Calculated properties

According to PBEsol, the (010) surface of CuNbO3 (P-1) (13.5 Å film) has a calculated band gap of 1.09 eV. As measured, bulk CuNbO3 (C2/m) has a band gap of 2.0 eV.
According to r2SCAN+D3(BJ), Bi replacing Te (next to 2 Hf and 1 Pt) in a sheet of Hf₂PtSe₄Te₂ (substitution level 1/10) (remark: doubtful) has a work function of 4.75 eV.
At the PET-MAD-S 1.6+D3(BJ) (machine-learned potential) level, ScTeI (Pmmn, no. 59) shows a volume of 33.4 Å³/atom.
At the r2SCAN level, a (11-20) slab of CaNbB₄ (P6/mmm, no. 191) (6.2 Å thick film) shows a surface energy of 2.60 J/m2.
According to WC, Hf₆In₂N (P-3m1, no. 164) has a density of states within about 0.4 eV of the Fermi level of 0.871 states/eV per atom.
According to HSE06, a (001) slab of α-dimagnesium tricarbide (3.7 Å thick film) has an ionization energy of 4.26 eV.
According to HSE06, In replacing Hf (site 2 of 2) in Ba₄Hf₃S₁₀ (I4/mmm, no. 139) (substitution level 1/6) has a calculated widest gap near the Fermi level of 1.319 eV and a calculated gap between filled and empty levels of 0.000 eV.
According to r2SCAN, Ge replacing Sb in Na₄Ag₂PSb (Amm2, no. 38) (substitution level 1/4) has a lattice constant a of 5.643 Å, a lattice constant b of 8.879 Å, a lattice constant c of 7.530 Å, a mean distance from the doped site to its 2 nearest neighbours of 2.550 Å and a change in volume per atom of -1.333 %.
At the PET-OMat-S (machine-learned potential) level, Hf₂RuPdBi₂ (I-42d, no. 122) shows a bulk modulus of 114 GPa.
At the r2SCAN level, a neutral Ca vacancy defect (site 2 of 2) in Ca₈Sb₅P (I-4, no. 82) (simulation box of 28 atoms) shows a mean outward shift of the defect site's first shell of neighbours of -0.267 Å and a largest shift of a host atom of 1.821 Å.
At the HSE03 level, eta-Mn3N2 (I4/mmm) shows a largest spin moment on one atom of 3.817 μB. In the lab, it shows an ordered moment of 3.4 μB (for Mn, 11 K, neutron powder diffraction).
At the HSE06+D3(BJ) level, a neutral S vacancy (site 3 of 3) in In7GaSe5S3 (P3m1) (48-atom cell) shows a calculated widest gap near the Fermi level of 1.097 eV and a calculated gap between filled and empty levels of 1.097 eV.
At the EAM (force field) level, a (100) slab of Ag₄Cu (P4/nmm, no. 129) (11.4 Å thick film) shows a surface energy of 1.04 J/m2.
According to r2SCAN, a thin film exposing the (11-20) face of PtAg₃ (film thickness ~8 Å, {110}-oriented with respect to the parent cubic axes, Cu in place of the outermost Ag) (remark: doubtful) has a density of states within about 0.2 eV of the Fermi level of 0.367 states/eV per atom.
According to r2SCAN+D3(BJ)-ATM, Sn replacing In in a sheet of indium(II) sulfide (InS) (substitution level 1/18) (remark: doubtful: it includes the strain energy of another functional's geometry) has a substitution energy of 1.65 eV.
According to HSE06, a (010) slab of Cd₄HgSe₂Te₃ (R3m, no. 160) (9.0 Å thick film) has a mean distance to the nearest neighbour of 2.686 Å, a distance between the film's outermost nuclei of 7.615 Å and a shortest distance between two atoms of 2.597 Å.